{"compound": "monoclinic Ca4LaO(BO3)3", "space_group": "Cm, No. 8", "method": "vdW-DF-cx", "lattice constant a [Å]": 8.122, "lattice constant b [Å]": 16.017, "lattice constant c [Å]": 3.614, "cell angle β [degrees]": 101.35, "experiment": "a = 8.166, b = 16.076, c = 3.631 Å (295 K, powder XRD, on the paper's own axes)"}
{"compound": "D03-ordered Fe3Al", "method": "r2SCAN meta-GGA", "lattice constant a [Å]": 5.785, "experiment": "a = 5.78 Å (DO3, given for 25-35 at.% Al)"}
{"compound": "perovskite KCuF3", "space_group": "I4/mcm", "method": "B3LYP", "lattice constant a [Å]": 6.003, "lattice constant c [Å]": 7.879, "experiment": "a = 5.855, c = 7.846 Å (tetragonal perovskite, 295 K)"}
{"compound": "orthorhombic YAu3", "space_group": "Pmmn, No. 59", "method": "PBE+D3", "lattice constant a [Å]": 4.980, "lattice constant b [Å]": 6.086, "lattice constant c [Å]": 5.111}